DFT results

We ran DFT (PBE) on beta-BiKS₂ (P2/m ordering, 50% unlike pairs) (remark: doubtful: it includes the strain energy of another functional's geometry) and found that its energy relative to the R-3m order is -0.009 meV/atom.
When NbLiNaO₂ (No. 156) is calculated with MACE-MPA-0 (machine-learned potential), the lowest optical phonon at the zone centre (negative if imaginary) is 113.1 cm⁻¹.
We ran HSE06@PBE on fluorite CdF2 (Fm-3m) and found that its calculated smallest direct gap is 5.642 eV. As measured, it has a smallest direct gap of 8.4 eV.
We ran DFT (PBEsol) on SnSiO₄ (No. 3) (external pressure of 1.5 GPa) and found that its longest distance from Sn to its first shell of neighbours is 2.268 Å and its change in volume is -4.147 %.
We ran PBE+D3(BJ) on MoWS₄ (No. 187) (+2% (0001) biaxial strain, out-of-plane dimension fixed) and found that its static permittivity is 12.4.
When chlorargyrite (AgCl) (-3% (111) biaxial strain) is calculated with DFT (PBEsol), the energy relative to the unstrained cell is 3.478 meV/atom and the mean in-plane stress, positive in tension is -0.735 GPa.
We ran DFT (PBEsol) on NaCl-type CuCl (remark: doubtful) and found that its shear modulus (Hill average) is 10.44 GPa, its Young's modulus (Hill average) is 30.01 GPa, its elastic constant C11 is 96.58 GPa, its elastic constant C12 is 72.20 GPa, its elastic constant C44 is 9.41 GPa and its Poisson's ratio (Hill average) is 0.438. Experimentally, CuCl (F-43m) has a shear modulus of 8.9 GPa and a Young's modulus of 24.8 GPa. Experimentally, CuCl (zincblende, F-43m) has a Poisson's ratio of 0.396 (Hill average from single-crystal stiffnesses, ultrasonic pulse).
When Pt₅Pd (No. 187) is calculated with DFT (PBE), the volume is 15.7 Å³/atom.